DFT results

DFT-PBEsol gives Mo₃Pt₂ (space group #194) a volume of 17.7 Å³/atom.
mBEEF predicts that In₃Al₂P₄As (space group #44) has a volume of 23.9 Å³/atom.
DFT-PBEsol predicts that Rb2PbTe2 (space group Ibam) (+1.5% biaxial strain in the (001) plane) has a volume of 46.3 Å³/atom.
hybrid DFT (HSE06) predicts that Au₄Ag₄Ge (space group #139) has a volume of 17.6 Å³/atom.
EAM (force field) gives FeNi₉Cu₂ (space group #123) (+1.2% [001] uniaxial strain) a volume of 11.1 Å³/atom.
HSE03 predicts that NaVN₂ (space group #227) has a volume of 16.8 Å³/atom.
SevenNet-0 (machine-learned potential) predicts that Sc5Bi4Se (space group I4/mmm) has a volume of 26.3 Å³/atom.
DFT (r2SCAN) predicts that MgNi₂O₃ (space group #71) has a volume of 9.2 Å³/atom.
PET-OMat-S (machine-learned potential) predicts that TiCo₇ (space group #225) has a volume of 11.2 Å³/atom.
DFT-PBEsol gives ZrAgPb (space group #139) a volume of 21.5 Å³/atom.
PET-MAD-S 1.6+D3(BJ) (machine-learned potential) gives 9R-ZnS a volume of 19.3 Å³/atom. Experimentally, ZnS (16-layer polytype, P63mc) has a volume of 19.78 Å³/atom (diffraction).
DFT-PBEsol gives WNi₂Si₃ (space group #160) a volume of 13.6 Å³/atom.
r²SCAN+rVV10 predicts that VHf₂SeS₅ (space group #8) has a volume of 21.5 Å³/atom.
rev-vdW-DF2 predicts that ZnSnSSe (space group P63mc) (-1% biaxial strain in the (0001) plane) has a volume of 26.4 Å³/atom.
SevenNet-0 (machine-learned potential) predicts that As₂O₂Te (space group #139) (remark: doubtful: it relaxed to a cell whose proportions differ from the given one's by over 8%) has a volume of 18.3 Å³/atom.
MACE-MPA-0 (machine-learned potential) gives CeBiTe (space group #129) (-4.5% (100) biaxial strain) a volume of 30.0 Å³/atom.
PET-MAD-S 1.6 (machine-learned potential) gives KRb₂Pb₂Cl₈ (space group #2) a volume of 42.6 Å³/atom.
DFT-PBEsol gives NbGeC2 (space group P3m1) (+2% biaxial strain in the (0001) plane) a volume of 13.3 Å³/atom.
DFT-PBEsol gives Y₂Ga₂Se (space group #166) (+3% (0001) biaxial strain) a volume of 22.2 Å³/atom.
DFT (r2SCAN) gives HfNiC₂ (space group #129) a volume of 10.0 Å³/atom.
SevenNet-l3i5+D3(BJ) (machine-learned potential) predicts that C₂H₂Cl₄ (space group #14) has a volume of 17.8 Å³/atom.
DFT (r2SCAN) gives Cd₂HgS₂Se (space group #44) a volume of 26.8 Å³/atom.
DFT-PBEsol gives Hg₂ZnSeTe₂ (space group #156) a volume of 30.4 Å³/atom.
DFT (r2SCAN) gives TaTiSi₄ (space group #13) (+1.5% (100) biaxial strain) a volume of 14.5 Å³/atom.